## NaAgCdSiTe4 (I-4)
PET-OMat-S (machine-learned potential) results
enthalpy of formation: -0.35 eV per atom

## CuGeSbTe (R3m), +2.4% shear strain between [0001] and [11-20]
r2SCAN meta-GGA results
mean NN distance: 2.559 Å
shortest center-to-vertex distance in the Cu coordination polyhedron: 2.533 Å
first-shell Cu bond distance (max.): 2.554 Å

## AgHg2ScSe3S (Cm)
DFT (PBEsol) results
enthalpy of formation: -0.57 eV per atom

## TaIrSi (F-43m), -2.25% (001) biaxial strain
TPSS results
computed smallest direct gap: 1.212 eV

## YScAg4 (Cmmm)
HSE06 hybrid DFT results
remark: doubtful: it includes the strain energy of another functional's geometry
enthalpy of formation: -0.32 eV per atom

## Ca8AgPd3 (P422)
HSE06 hybrid DFT results
V/N: 29.2 A^3/atom

## Co2NiAl (P4/mmm), -1% uniaxial strain along [110]
r2SCAN meta-GGA results
density of states within about 0.2 eV of the Fermi energy: 0.648 states/eV per atom
average electron speed at the Fermi level: 2.582 10⁵ m/s
degree of spin polarisation around EF: -63.22 %
highest spin magnetic moment among all atomic sites: 1.688 μ_B
strain energy: 1.332 meV atom⁻¹
axial stress under uniaxial loading (tensile positive): -3.818 GPa

## Nb2Cr3Mo (R-3m), +0.5% (0001) biaxial strain
r2SCAN meta-GGA results
softest optical mode frequency at q = 0 (negative if unstable): 159.9 cm-1

## Ti6AgSn (P-6m2)
r2SCAN+SOC results
remark: doubtful: the average over energy may be far from the value at the Fermi level itself, and can even change the other way
density of states within about 0.2 eV of the Fermi energy: 1.116 states/eV per atom

## ordered In0.6Al0.4P (I-4m2)
r2SCAN meta-GGA results
C13: 59.48 GPa
C33: 112.6 GPa
C44: 52.64 GPa
ν (Hill average): 0.277
Vickers hardness predicted by an empirical model: 6.123 GPa
longitudinal sound velocity vl (polycrystalline): 5.795 km/s

## Tl3InP2Bi2 (C2)
DFT (PBEsol) results
V/N: 32.5 A^3/atom

## In5P2As2Sb (I-4m2)
SOGGA results
V/N: 27.9 A^3/atom

## IrPt7 (Fm-3m)
optB86b-vdW results
V/N: 15.3 A^3/atom

## ordered CsCl0.25Br0.75 (Pm-3m), using the Fr4ClBr3 cell parameters
DD-r2SCANH results
computed smallest direct gap: 7.528 eV

## MgCd2Hg2Te5 (R3m)
DFT (PBEsol) results
remark: without LO-TO splitting
highest Γ-point phonon frequency: 254 cm-1

## LuZnAl (Imma)
DFT (PBEsol) results
resistivity ρ at 300 K: 19.4 micro-ohm cm

## CoSnSb (F-43m)
r2SCAN meta-GGA results
V/N: 19.7 A^3/atom

## Ba2ZnH6 (P-3m1), ε_biax = +2.4% in the (0001) plane, all other strains zero
r2SCAN+D4 results
ε(0): 16.9

## coloradoite (HgTe), -1% uniaxial strain parallel to [111]
HSE06 hybrid DFT results
V/N: 35.3 A^3/atom
measured: unstrained HgTe (F-43m): volume = 33.70 Å³/atom (diffraction)

## Cu2GeSeTe2 (Cm)
HSE06 hybrid DFT results
density of states within about 0.4 eV of the Fermi energy: 0.147 states/eV per atom

## Si2SeS3 (C2)
PBEsol+D3(BJ) results
mh* (harmonic average over directions): 0.912 m₀
SiS2–SiSe2 mixing energy (I-42d endmembers as reference): 4.921 meV atom⁻¹

## W2NbIr (P42/mmc)
PBEsol+DMFT results
largest local d moment surviving at long times in the paramagnet: 0.095 μ_B
maximum instantaneous local moment of a d shell: 1.706 μ_B
quasiparticle mass enhancement 1/Z: 1.022

## Cs2Na2HfSe3S (P1)
PET-OMAD-S (machine-learned potential) results
softest optical mode frequency at q = 0 (negative if unstable): 26.33 cm-1

## Mg3AlGaSe6 (R3m)
HSE06+D3(BJ) results
computed smallest direct gap: 0.637 eV